{"formula": "TiNaKRbOF5", "sg": "Imm2, No. 44", "xc": "AM05", "formation energy from the elements [eV/atom]": -3.11}
{"formula": "cadmium diarsenide", "sg": "I4122, No. 98", "xc": "GGA-PBEsol", "remark": "without LO-TO splitting", "maximum zone-center phonon frequency (no LO-TO splitting) [cm^-1]": 253}
{"formula": "Hg2LiBSe4", "sg": "I-4, No. 82", "case": "(001) in-plane biaxial strain of +1.5%", "xc": "GGA-PBEsol", "V/N [Å³/atom]": 22.8}
{"formula": "palladium diantimonide", "sg": "Pnnm, No. 58", "case": "under uniaxial strain of +2.4% in the [010] direction", "measured": "unstrained PdSb2 (pyrite, Pa-3): density = 8.625 g/cm³ (298 K)", "xc": "r²SCAN", "a-axis lattice constant [Å]": 5.278, "b-axis length [Å]": 6.739, "c lattice constant [Å]": 4.079, "density [g/cm3]": 8.011, "average nearest-neighbor distance ⟨dNN⟩ [Å]": 2.693, "shortest center-to-vertex distance in the Sb coordination polyhedron [Å]": 2.693}
{"formula": "Ti3O", "sg": "R-3c, No. 167", "measured": "Ti3O (P-31c): volume = 13.72 Å³/atom (diffraction)", "xc": "LDA", "V/N [Å³/atom]": 12.9}
{"formula": "InCaGeH", "sg": "P3m1, No. 156", "xc": "PET-MAD-S 1.6 (machine-learned potential)", "remark": "without LO-TO splitting", "maximum zone-center phonon frequency (no LO-TO splitting) [cm^-1]": 1173}
{"formula": "Sc4La", "sg": "I4/mmm, No. 139", "xc": "GGA-PBEsol", "density [g/cm3]": 4.123, "average nearest-neighbor distance ⟨dNN⟩ [Å]": 3.233, "a-axis lattice constant [Å]": 3.307, "c lattice constant [Å]": 23.47, "average nearest-neighbor distance at the 12-coordinate La site [Å]": 3.413}
{"formula": "ScAgCs2Br6", "sg": "Fm-3m, No. 225", "xc": "GGA-PBEsol", "formation energy from the elements [eV/atom]": -1.65}
{"formula": "Cd3BeSe4", "sg": "I-42m, No. 121", "xc": "GGA-PBEsol", "direction-averaged hole mass mh (harmonic mean) [mₑ]": 0.232, "Voigt–Reuss–Hill shear modulus [GPa]": 21.12, "Young's modulus (Voigt–Reuss–Hill average) [GPa]": 56.49, "C11 [GPa]": 76.19, "C12 [GPa]": 49.00}
{"formula": "ordered Ta0.5Nb0.5Ir2Al3", "sg": "I4/mmm, No. 139", "xc": "r2SCAN+rVV10", "V/N [Å³/atom]": 14.4}
{"formula": "Ba2IrZnO6", "sg": "Fm-3m", "case": "+2% biaxial strain in the (001) plane, other dimensions held", "xc": "vdW-DF-cx", "remark": "not the ground state", "calculated bandgap energy [eV]": 0.00}
{"formula": "Sr2CdAsSb", "sg": "Cmc21", "case": "+1% biaxial strain in the (010) plane", "xc": "GGA-PBEsol", "strain energy [meV atom⁻¹]": 1.509, "average of the two in-plane principal stresses (tension taken as positive) [GPa]": 0.789}
{"formula": "Zr3YN4", "sg": "Pm-3m, No. 221", "xc": "HSEsol", "calculated bandgap energy [eV]": 0.00}
{"formula": "TaSc2Mg", "sg": "Cmmm, No. 65", "xc": "r2SCAN+SOC", "remark": "doubtful: it includes the strain energy of another functional's geometry", "formation energy from the elements [eV/atom]": 0.04}
{"formula": "RuCr4", "sg": "I4/m, No. 87", "case": "(001) in-plane biaxial strain of +2%", "xc": "HSE", "V/N [Å³/atom]": 12.0}
{"formula": "Mo3TaTi", "sg": "Fmm2, No. 42", "xc": "SCAN+rVV10", "near-Fermi-level density of states (DOS, window half-width ≈ 0.4 eV) [states/eV per atom]": 0.848}